Computed values

Formula  Symmetry  Theory  Calculated band-gap energy [eV]  measured
LiAuAl  P63/mmc  r²SCAN  0.00  -
Cu1 Hf1 Na1 S3  Cmcm, #63  HSE06  1.55  Cu1 Hf1 Na1 S3 (Pnma): band gap 1.5 eV (powder, diffuse reflectance)
gamma′-GaSe  R-3m  HSE06  1.71  GaSe (phase not stated): band gap 2.02 eV
VO₂F (vanadium dioxyfluoride)  P1, #1  HSE06  3.17  -
defect chalcopyrite cadmium gallium selenide  -  HSE06  2.44  band gap 2.43 eV (defect chalcopyrite, 298 K)
B1 O3 P1 Sr3  P6₃/mmc, #194  HSE06  2.91  -
Bi2 Li4 O5  Cmcm, #63  DD-r2SCANH with spin-orbit coupling  3.52  -
Al1 Be1 N2 Na1  P2/m, #10  HSE06  3.99  -
ordered K₀.₅Na₀.₅AlTe₂  I422, #97  HSE06  2.23  -
Au3 In4 La1  P4/nmm, #129  r²SCAN  0.00  -
SbAsP  P-3m1  r²SCAN  0.00  -
ZnGa2SnP4  Pm  HSE06  1.55  -
Hg5 O1  R3̄m, #166  r2SCAN+rVV10  0.00  -
O3 Sn1 Zr1  Pnma, #62  G0W0 with spin-orbit coupling  3.71  -
Cl3 Cs1  R3̄m, #166  G0W0 with spin-orbit coupling  5.33  -
Hf1 O4 Th1  C2/c, #15  HSE06  6.45  -
Be1 F7 N1  Cmc2₁, #36  r2SCAN+rVV10  3.88  -
Pt1 Sc1  P2₁3, #198  r²SCAN  0.00  Pt1 Sc1 (CsCl type, Pm-3m): band gap 0 eV (a metal, no gap)
Cs1 Se4 Y1  P4/nbm, #125  HSE06  1.26  -
Ca5 O2 Sb2  P4/mmm, #123  G0W0 with spin-orbit coupling  1.93  -
Bi2 Li3 Lu1 S6  P3̄m1, #164  G0W0 with spin-orbit coupling  1.67  -
F6 H1 N1  R3m, #160  r2SCAN+rVV10  3.82  -
HfSn2  P6222  r²SCAN  0.00  -
AgBC4N4  P-43m  HSE06  5.99  -
Nb6GaPb  Pm-3  r²SCAN  0.00  -
Dion–Jacobson layered perovskite rubidium calcium niobate  -  HSE06  3.02  -
zircon-type scandium phosphate  -  r2SCAN+D4  5.24  band gap 7.2 eV
O4 Sb1 Ta1  C2/c, #15  HSE06  3.73  O4 Sb1 Ta1 (Pna21): band gap 3.7 eV (powder, diffuse reflectance)
Ca1 Pd1 Si1  P2₁/c, #14  r2SCAN+rVV10  0.00  -
Bi1 I2 Mg1  R3̄m, #166  HSE06  1.03  -
B1 Bi1 Mg1 O4  Pnma, #62  HSE06  4.74  -
Al1 Pt1 Th1  P6̄2m, #189  r²SCAN  0.00  -